Simulation summary

Task: estimate the SevenNet-l3i5 (machine-learned potential) result for Y2TaNbO8 (C2).
Answer: volume 13 Å³ per atom

Task: estimate the DFT-PBE result for InSb (Immm) (-1% biaxial strain in the (100) plane).
Answer: volume 28 Å³ per atom
In experiments on unstrained InSb (F-43m), the volume is 34.12 Å³/atom (diffraction).

Q: What does BLYP give for TiGeSi (C2/c) (+0.8% biaxial strain in the (001) plane)?
A: The volume is 17 Å³ per atom.

Task: estimate the PBE+D3(BJ) result for Al₃B₅N₈ (P3m1) (at 1 GPa).
Answer: volume 9 Å³ per atom

Task: estimate the CHGNet 0.3.0 (machine-learned potential) result for rock salt SnSe (Fm3̄m).
Answer: volume 28 Å³ per atom
Measurements on it find a volume of 27.27 Å³/atom (diffraction).

Task: estimate the PBE+U result for HgCoO2 (Pna21).
Answer: volume 15 Å³ per atom

Task: estimate the r2SCAN+SOC result for HfW₂N₃ (I4/mmm).
Answer: volume 11 Å³ per atom

Task: estimate the DFT-PBE result for fluorite-type NiSi₂ (-3% uniaxial strain along [001]).
Answer: volume 14 Å³ per atom
As measured, unstrained NiSi2 (Fm-3m) has a volume of 13.17 Å³/atom (diffraction).

Q: What does DFT (LDA) give for ordered Si₀.₂₅Ge₀.₇₅ (P4̄m2)?
A: The volume is 21 Å³ per atom.

Task: estimate the DFT-PBE result for Cs₄SnPI₃ (P6̄m2).
Answer: volume 58 Å³ per atom

Task: estimate the PET-OMat-S (machine-learned potential) result for SnSi₂O₆ (C2) (at 3 GPa).
Answer: volume 14 Å³ per atom

Task: estimate the RPBE+D3 result for wurtzite GaN (P63mc) (+2% biaxial strain in the (0001) plane).
Answer: volume 12 Å³ per atom
In the lab, unstrained GaN (P63mc) shows a volume of 11.52 Å³/atom (diffraction).

Q: What does DFT-r2SCAN give for LiSbSe₂ (I4₁/amd)?
A: The volume is 23 Å³ per atom.

Task: estimate the DFT-r2SCAN result for Mn (Im3̄m).
Answer: volume 10 Å³ per atom
Experiment gives Mn (I-43m) a volume of 12.20 Å³/atom (diffraction).

Q: What does DFT-PBEsol give for Pd₆GeSi₅ (P4mm)?
A: The volume is 14 Å³ per atom.

Q: What does SevenNet-0 (machine-learned potential) give for MgSeO₄ (Cmcm)?
A: The volume is 13 Å³ per atom.

Task: estimate the MACE-MPA-0 (machine-learned potential) result for FeNi3Si2 (P-3m1).
Answer: volume 11 Å³ per atom

Task: estimate the DFT-PBEsol result for LaYAl₂O₆ (I4̄2m).
Answer: volume 10 Å³ per atom

Q: What does MEAM (force field) give for hcp Ti (+1.5% uniaxial strain along [11-20])?
A: The volume is 18 Å³ per atom.
When unstrained Ti (P63/mmc) is measured, the volume is 17.64 Å³/atom (diffraction).

Task: estimate the DFT-PBE result for CoPt (Pm3̄m).
Answer: volume 14 Å³ per atom
Experiment gives CoPt (P4/mmm) a volume of 13.34 Å³/atom (diffraction).

Q: What does DFT-PBE give for CSi₇ (R3) (-0.8% biaxial strain in the (0001) plane)?
A: The volume is 16 Å³ per atom.

Q: What does BKS (force field) give for orthorhombic tridymite (SiO₂) (C222₁) (-1% uniaxial strain along [100])?
A: The volume is 15 Å³ per atom.
In the lab, unstrained SiO2 (C2221) shows a volume of 15.08 Å³/atom (diffraction).

Task: estimate the DFT-PBEsol result for ordered Mg₀.₂₅Zn₀.₇₅O (Pm).
Answer: volume 12 Å³ per atom

Q: What does DFT-PBE give for Sm₃NiHg₁₀ (Pmmm)?
A: The volume is 24 Å³ per atom.